Within MACE-MPA-0 (machine-learned potential), BaPd₂Sn₂ [No. 12] (uniaxially strained by +2.4% along [100]) is found to have a strain-induced change in total energy of 2.167 meV per atom and a tension-positive uniaxial stress of 1.077 GPa.
Within DFT-PBEsol, half-Heusler NiSbY is found to have a formation energy from the elements of -0.95 eV per atom.
Al₂BGa₂P₅ [No. 160] (+0.5% (101̄0) biaxial strain) was studied in PET-OMat-S+D3(BJ) (machine-learned potential), where its strain-induced change in total energy equals 0.548 meV per atom and its half-trace of the in-plane stress tensor (compression negative) equals 0.968 GPa.
L12 Pd₃Pt (-3% (001) biaxial strain) was studied in DFT-PBEsol, where its frequency of the lowest Γ-point optical mode (negative values denote imaginary frequencies) equals 129.3 cm⁻¹.
AgOSY [No. 166] was studied in DFT-r2SCAN, where its formation energy from the elements equals -2.20 eV per atom.
Within DFT-PBEsol, ordered Si₀.₇₅Ge₀.₂₅O₂ [No. 9] is found to have a volume per atom of 12.0 A^3/atom.
CaMgO₄Sr₂ [No. 65] was studied in RPA@r2SCAN (remark: doubtful: the cell and its end members may not have kept one structure), where its enthalpy of mixing ΔH_mix from the Cmmm end members Ca₃MgO₄ and Sr₃MgO₄ equals 60.29 meV per atom.
Within DFT-PBEsol, Sn3Si5 [Cm] is found to have a formation energy from the elements of 0.12 eV per atom.
Within DFT-PBEsol, Li₂S₄ScY [No. 10] is found to have a volume per atom of 18.5 A^3/atom.
Zr4ZnC2Sb [P-6m2] was studied in DFT-r2SCAN, where its formation energy from the elements equals -0.77 eV per atom.
Within DFT-HSE06, kesterite copper zinc germanium sulfide (+1.5% (110) biaxial strain) is found to have a unit-cell parameter c of 10.72 Å, a mass density of 4.231 g cm⁻³, an avg. NN distance r_NN of 2.284 Å, a minimum first-shell distance around Zn of 2.354 Å, a maximum distance from Zn to its first-shell neighbors of 2.363 Å and a strain perpendicular to the (110) plane of -1.029 %. In experiments on unstrained Cu2ZnGeS4 (I-4), a = 5.343, c = 10.511 Å (295 K, neutron powder Rietveld refinement). In experiments on unstrained Cu2ZnGeS4 (orthorhombic, Pmn21), the density is 4.35 g/cm³.
ordered Zr₀.₇₅Ti₀.₂₅CoSi [No. 107] was studied in DFT-r2SCAN, where its formation energy from the elements equals -0.77 eV per atom.
BiIn₂PdSn [No. 156] was studied in PET-OMat-S (machine-learned potential), where its frequency of the lowest Γ-point optical mode (negative values denote imaginary frequencies) equals 61.07 cm⁻¹.
Al2In2PAsSb2 [Fmm2] was studied in TASK, where its CBM effective mass equals 0.16 mₑ.
Within HISS, Co₂InY₂ [No. 71] (cell parameters taken from Y₂Ir₂In) is found to have a DOS near E_F (about ±0.2 eV) of 0.437 states/eV per atom, a DOS spin polarization near E_F of -29.29 % and a maximum atom-resolved spin moment of 1.797 μ_B.
Within DFT-HSE06, Mo₄NbTi [No. 164] is found to have a formation energy from the elements of -0.08 eV per atom.